Ca3SiO5 (Cm): calculated and measured properties

### Volume
| source | value | notes |
|---|---|---|
| DFT-r2SCAN | 13.15 Å³/atom | calculated |
| expt. | 13.36 Å³/atom | diffraction |